Task: estimate the DFT (r2SCAN) result for LiRuO2 (space group Pnnm).
Answer: mean atomic volume 8.7 Å³ per atom

Q: What does DFT (r2SCAN) give for a substitutional Ir impurity at the Si site (Ir<sub>Si</sub>) in thortveitite (Sc<sub>2</sub>Si<sub>2</sub>O<sub>7</sub>) (1 in 8)?
A: The substitution energy E<sub>sub</sub> is 8.95 eV.

Q: What does SG4 give for the (111) face of GaTi<sub>3</sub> (space group #221) (6.9 Å film)?
A: The density of electronic states g(E) within roughly 0.2 eV on either side of the Fermi level is 1.970 states/eV per atom.

Q: What does hybrid DFT (HSE06) give for VTiZr<sub>2</sub>C<sub>4</sub> (space group #160)?
A: The calculated bandgap is 0.00 eV.

Task: estimate the DFT-PBEsol result for a substitutional Cl impurity at the S site (Cl<sub>S</sub>) in Sc<sub>5</sub>Sb<sub>3</sub>S (space group #162) (1 in 6).
Answer: substitution energy E<sub>sub</sub> 0.82 eV

Task: estimate the vdW-DF2 result for Pt<sub>9</sub>TiZr<sub>2</sub> (space group #164).
Answer: density of electronic states g(E) within roughly 0.4 eV on either side of the Fermi level 0.505 states/eV per atom

Experimentally, Cu2MnSiS4 (Pmn21) has an ordered moment of 4.1 μB (for Mn, 2 K, neutron powder diffraction).
Q: What does PBE0-1/3 give for Cu2MnSiS4 (space group Pmn21)?
A: The calculated widest gap in the density of states around E<sub>F</sub> is 4.058 eV, the calculated gap between the highest occupied and lowest unoccupied levels is 4.058 eV and the maximum spin magnetic moment on a single atom is 4.526 μB.

Q: What does rVV10 give for a neutral Hf vacancy (Vac<sub>Hf</sub>) (site 3 of 4) in VHf<sub>4</sub>S<sub>9</sub>Te (space group #156) (45-atom cell)?
A: The density of electronic states g(E) within roughly 0.4 eV on either side of the Fermi level is 0.250 states/eV per atom, the spin polarization ratio near the Fermi energy is 52.50 %, the cell spin magnetic moment is 3.451 μB and the maximum spin magnetic moment on a single atom is 1.240 μB.

Task: estimate the hybrid DFT (HSE06) result for Sc3GaN4 (space group P-43m).
Answer: mean atomic volume 13.7 Å³ per atom

Q: What does WC give for Ag<sub>2</sub>Cs<sub>3</sub>I (space group #15)?
A: The reciprocal of the direction-averaged inverse hole effective mass is 0.900 mₑ.

Task: estimate the DFT-PBEsol result for Rh<sub>5</sub>RuY<sub>6</sub> (space group #65).
Answer: density of electronic states g(E) within roughly 0.4 eV on either side of the Fermi level 0.415 states/eV per atom

Task: estimate the PET-OMat-S (machine-learned potential) result for Sb substituting for As (site 2 of 2) in Ba2GeAs2 (space group P21/c) (1 in 16).
Answer: substitution energy E<sub>sub</sub> 0.34 eV

Experimentally, Cs2NaFeCl6 (Fm-3m) has an ordered moment of 3.4 μB (for Fe, 1.5 K, neutron powder diffraction).
Task: estimate the mTASK result for Cs2NaFeCl6 (space group I4/mmm).
Answer: maximum spin magnetic moment on a single atom 4.202 μB

Task: estimate the rev-vdW-DF2 result for a sheet of LaFI2 (space group P63/mmc) (1 layer).
Answer: EA 3.96 eV

Q: What does SevenNet-0 (machine-learned potential) give for BiBaLi (space group #194)?
A: The bulk modulus is 32 GPa.

Task: estimate the SCAN+rVV10 result for the (110) surface of AuAg4Zn4 (space group I4/mmm) (18.6 Å film) (remark: doubtful: it includes the strain energy of another functional's geometry).
Answer: surface energy σ 1.25 J/m2